DFT results

crystal, space group, system, experiment, functional, remark, result
O6Pb2SnTi, "P4/mmm, no. 123", external pressure of 8 GPa, -, PBEsol, -, relative change in volume ΔV/V0 -4.051 %
rutile O2V, "P42/mnm, no. 136", -, volume 9.77 Å³/atom (diffraction), LDA, -, average volume per atom 9 Å³ per atom
SSeSn3Te, "C2, no. 5", "C2 chemical order, 71% hetero-pairs", -, PBE, -, "density ρ 5.670 g/cm3; average nearest-neighbour interatomic distance 2.880 Å; unit-cell edge length a 7.462 Å; lattice constant b 13.25 Å; c-axis length 7.504 Å; ∠(a, c) of the conventional cell 110.1 deg"
MnFe, P4/mmm, +0.8% uniaxial strain along [001], -, MEAM (force field), without LO-TO splitting, top zone-centre optical mode 209 cm^-1
C4Mo3Ta, "Pm-3m, no. 221", -, -, SevenNet-0 (machine-learned potential), -, bulk modulus B0 307 GPa
Al5As4InN2, "Pmm2, no. 25", -, -, SevenNet-l3i5 (machine-learned potential), doubtful: it relaxed to a cell whose proportions differ from the given one's by over 8%; without LO-TO splitting, top zone-centre optical mode 481 cm^-1
GeHfO4, "Cmmm, no. 65", -, -, PBE, -, "frequency of the lowest Γ-point optical mode (negative values denote imaginary frequencies) 138.0 cm^-1; relative permittivity εr (electronic contribution, averaged over directions) 4.709; mean long-wavelength refractive index 2.170"
Au2Cd2O5, "P-3m1, no. 164", -, -, PBE+D3(BJ), -, unit-cell edge length a 3.419 Å; c-axis length 11.54 Å; density ρ 9.932 g/cm3; average nearest-neighbour interatomic distance 2.257 Å
γ-CuI, -, -, band gap 3.0 eV (approximate), GW (G₀W₀@PBE), -, calculated bandgap energy 1.7 eV
Co2AgTi, P-6m2, -, -, PBE, doubtful, "near-Fermi-level density of states (DOS, window half-width ≈ 0.2 eV) 0.841 states/eV per atom"
BiMg, "P-6m2, no. 187", biaxially strained by +1% in the (0001) plane, -, r2SCAN, doubtful: it relaxed to a cell whose proportions differ from the given one's by over 8%, frequency of the lowest Γ-point optical mode (negative values denote imaginary frequencies) 135.8 cm^-1
Al2CoMn, "P4/mmm, no. 123", -, -, MACE-MPA-0 (machine-learned potential), -, average volume per atom 12 Å³ per atom
O4SiTi, "F-43m, no. 216", -, -, PBEsol, -, G_VRH 25.67 GPa; E_VRH 71.71 GPa; second-order elastic constant C11 138.5 GPa; second-order elastic constant C12 104.6 GPa; second-order elastic constant C44 33.87 GPa
MoSe8W3, "P-6m2, no. 187", -, -, HSE06@PBE, -, calculated bandgap energy 1.2 eV
SeSn2Te, "C2/m, no. 12", -, -, LDA, doubtful: it includes the strain energy of another functional's geometry, E_form -0.3 eV/atom
CrN2Ti, "Pmm2, no. 25", -, -, HSE06, -, calculated bandgap energy 0.0 eV